PET-OMat-S (machine-learned potential) run on B1 yttrium nitride finished: average volume per atom = 14.7 Å3/atom [experiment: volume = 14.50 Å³/atom (diffraction)]